rhombohedral LaGaO3 (R-3c, no. 167), (0001) biaxial strain, ε = -1.5%; DFT-PBEsol (remark: doubtful); hole mass (harmonic mean over directions) 1.614 m_e
hexagonal diamond Si, (0001) biaxial strain, ε = -1.5%; modified Tersoff (force field) (remark: without LO-TO splitting); highest zone-center phonon frequency 633 cm-1; vs experiment: unstrained Si (4-layer polytype, P63/mmc): highest zone-centre phonon 516 cm⁻¹ (powder, Raman at room temperature)